{"compound": "LiScF4", "space_group": "R-3m", "system": "at 2.5 GPa", "method": "LDA (VWN)", "calculated band gap E_g [eV]": 5.9}
{"compound": "Sb2S3", "system": "2D form, ε = +4.8% along the shortest lattice translation, zero transverse strain", "method": "LDA", "calculated band gap E_g [eV]": 0.3}
{"compound": "PtSnSe4", "system": "2D form, ε_biax = +0.75% in plane", "method": "GGA-PBEsol", "calculated band gap E_g [eV]": 0.8}
{"compound": "hexagonal Ni3Ge2", "space_group": "No. 187", "method": "r²SCAN", "calculated band gap E_g [eV]": 0.0}
{"compound": "BaPbTi2O6", "space_group": "Pmm2", "system": "on the lattice of BaPbZr2O6", "method": "PBEsol+U", "calculated band gap E_g [eV]": 2.2}
{"compound": "hexagonal ordered Hg0.5Zn0.5S", "space_group": "No. 186", "system": "+6.75% shear, axes [1-100] and [0001]", "method": "HSE06@PBE", "calculated band gap E_g [eV]": 1.4}
{"compound": "ZrSnO4", "space_group": "Cmmm", "system": "-2% biaxial strain in the (010) plane", "method": "GW (G0W0 from LDA)", "calculated band gap E_g [eV]": 4.3}
{"compound": "tetragonal MgK2F4", "space_group": "No. 139", "method": "PBEsol+U", "calculated band gap E_g [eV]": 6.3}
{"compound": "tetragonal ordered Mg0.5Zn0.5O", "space_group": "No. 141", "system": "uniaxially strained by +1% along [100], zero transverse strain", "method": "HSE06@PBE", "calculated band gap E_g [eV]": 3.7, "measured": "Mg0.5Zn0.5O (alloy, P63mc): band gap = 4.5 eV (film)"}
{"compound": "monoclinic HfSSe", "space_group": "No. 10", "system": "+3% biaxial strain in (100), no Poisson relaxation", "method": "B3LYP", "calculated band gap E_g [eV]": 1.9}
{"compound": "orthorhombic AlNbB4", "space_group": "No. 47", "method": "LDA", "calculated band gap E_g [eV]": 0.0}
{"compound": "trigonal ordered GaSe0.5S0.5", "space_group": "No. 156", "method": "LDA", "calculated band gap E_g [eV]": 1.0}